[SevenNet-0 (machine-learned potential)] rhombohedral MgCdZn₂O₄ (R3m), under biaxial strain of -0.75% in the (0001) plane: atomic volume = 13.3 Å³ per atom
[PBEsol] KTaF6 (P42/mcm): atomic volume = 17.0 Å³ per atom
[PW91] TiIrRu2Si4 (Pm): atomic volume = 14.0 Å³ per atom
[MACE-MPA-0 (machine-learned potential)] pre-perovskite lead titanate (I4/m), +1% uniaxial strain parallel to [110]: atomic volume = 15.5 Å³ per atom; vs experimental value: unstrained PbTiO3 (I4/m): volume 14.65 Å³/atom (293 K, diffraction)
[PBEsol] perovskite MgCNi₃, pressure: 9 GPa: atomic volume = 10.3 Å³ per atom
[PBEsol] orthorhombic Ag₇In₅ (Imm2), +2.4% uniaxial strain parallel to [100]: atomic volume = 19.2 Å³ per atom
[PBE+D3(BJ)] monoclinic Mo₄S₅Se₃ (Cm), under biaxial strain of -3.6% in the (100) plane: atomic volume = 17.1 Å³ per atom
[PBEsol] hexagonal CaPt₅ (P6/mmm): atomic volume = 17.8 Å³ per atom
[r2SCAN] tetragonal NaLaTi₂O₆ (sodium lanthanum titanate) (P4/mmm): atomic volume = 11.7 Å³ per atom
[PBE+rVV10L] rock-salt HfN (Fm-3m), +2.25% biaxial strain in the (001) plane: atomic volume = 12.0 Å³ per atom; vs experimental value: unstrained HfN (Fm-3m): volume 11.53 Å³/atom (diffraction)
[r2SCAN] hexagonal Y₂InGaS₆ (P6̄m2), pressure: 3 GPa: atomic volume = 22.9 Å³ per atom
[PET-OMat-S (machine-learned potential)] cubic Al₃GaP₄ (P4̄3m), +1.5% uniaxial strain parallel to [001]: atomic volume = 21.0 Å³ per atom
[PBE] rhombohedral Sc₄AlN₅ (R3̄m), under biaxial strain of -3.6% in the (0001) plane: atomic volume = 10.2 Å³ per atom
[PET-OMat-S+D3(BJ) (machine-learned potential)] orthorhombic SbB₅N₆ (Amm2): atomic volume = 10.3 Å³ per atom
[PET-OMAD-S (machine-learned potential)] tetragonal TaRu₂Al (P4/mmm), +0.75% uniaxial strain parallel to [100]: atomic volume = 14.4 Å³ per atom
[rigid-ion Morse (force field)] monoclinic MgZn₂O₃ (C2): atomic volume = 11.8 Å³ per atom
[PET-OMat-S (machine-learned potential)] rhombohedral Ge₂SeTe (R3̄m): atomic volume = 24.9 Å³ per atom
[PBEsol] trigonal KNaSeO₄ (P3̄m1): atomic volume = 15.2 Å³ per atom
[GFN1-xTB (tight binding)] 6H-SiC (P63mc), +2% biaxial strain in the (0001) plane: atomic volume = 11.7 Å³ per atom; vs experimental value: unstrained SiC (6-layer polytype, P63mc): volume 10.36 Å³/atom (diffraction)
[MACE-MPA-0 (machine-learned potential)] tetragonal SrNi₂As₂ (I4/mmm), under biaxial strain of -2.4% in the (001) plane: atomic volume = 18.0 Å³ per atom
[PBEsol] orthorhombic NbW (Cmmm), pressure: 3 GPa: atomic volume = 16.2 Å³ per atom
[PBE] tetragonal BaCa₂PbSe (P4/mmm): atomic volume = 38.3 Å³ per atom
[PET-OMAD-S (machine-learned potential)] tetragonal HgTl₂Te₄ (I4̄): atomic volume = 34.8 Å³ per atom
[PBEsol] M'-yttrium tantalate (P2/c), under biaxial strain of -3.6% in the (001) plane: atomic volume = 11.5 Å³ per atom; vs experimental value: unstrained YTaO4 (P2/c): volume 12.22 Å³/atom (diffraction)